DFT results

When Ti2Se (P63/mmc) is calculated with LAK, the density of states N(E) averaged over approximately E_F ± 0.2 eV is 0.670 states/eV per atom.

When NiPtGeO6 (Cm) is calculated with hybrid DFT (HSE06), the calculated bandgap energy is 2.24 eV.

When VMoSi3Ge (Cm) is calculated with PET-MAD-S 1.6 (machine-learned potential) (remark: without LO-TO splitting), the highest optical phonon frequency at Γ is 401 cm⁻¹.

We ran DFT-PBEsol on InAlPAs (Cc) (remark: doubtful) and found that its orientationally averaged electronic relative permittivity ε_r,∞ is 10.52 and its static refractive index n(0) averaged over directions is 3.244.

When TiHg (P4/nmm) is calculated with DFT-PBEsol, the volume is 18.4 Å3/atom. In the lab, TiHg (P4/mmm) shows a volume of 18.29 Å³/atom (diffraction).

When WHfVO6 (P312) is calculated with HISS (remark: not the ground state; doubtful), the calculated bandgap energy is 2.36 eV.

When chalcopyrite CdGeAs2 (I-42d) (+3% uniaxial strain along [110]) is calculated with hybrid DFT (HSE06), the calculated bandgap energy is 0.37 eV. Experiment gives unstrained CdGeAs2 (I-42d) a band gap of 0.57 eV.

We ran DFT (r2SCAN) on LaPdZnGe2 (I-4m2) ((110) biaxial strain, ε = +2%) and found that its ε_⊥ (normal to the (110) plane) is -1.725 %.